Calculated properties

Formula  Case  Functional  Volume [Å3/atom]  measured
1T-LiTiS2  biaxially strained by +0.8% in the (11-20) plane  LDA  15.0  unstrained LiTiS2 (P-3m1): volume 16.03 Å³/atom (diffraction)
cubic BP  -  PET-MAD-S 1.6 (machine-learned potential)  11.7  volume 11.68 Å³/atom (diffraction)